Formula; Space group; Method; Result; measured
CuCr(NH3)4O4; C2/c, No. 15; HSE06; sizes of the largest moments within atomic spheres (Cu) 0.71 μB; -
FeWO4 (iron(II) tungstate); Pbcn, No. 60; HSE06; sizes of the largest moments within atomic spheres (Fe) 3.47 μB; FeWO4 (P2/c): ordered moment = 4.75 μB (for Fe, at 30 K, by neutron diffraction, on a powder)
MnP4O12; P2_1, No. 4; HSE06; sizes of the largest moments within atomic spheres (Mn) 2.57 μB; -
AcFeHfO5; C2/c, No. 15; HSE06; "sizes of the largest moments within atomic spheres (Fe) 3.81 μB; sizes of the largest moments within atomic spheres (O) 0.17 μB"; -
Fe2PdBr6Cl2; P-3; HSE06; "sizes of the largest moments within atomic spheres (Fe) 3.80 μB; sizes of the largest moments within atomic spheres (Pd) 1.07 μB; sizes of the largest moments within atomic spheres (Cl) 0.19 μB"; -
Cr2TiO5; C2/c, No. 15; HSE06; sizes of the largest moments within atomic spheres (Cr) 2.39 μB; -
CaZn2(O2)(PO4)2; Pbcn; HSE06; sizes of the largest moments within atomic spheres (O) 0.56 μB; -
C4H6Mn2O6; P2_1/c, No. 14; HSE06; sizes of the largest moments within atomic spheres (Mn) 4.26 μB; -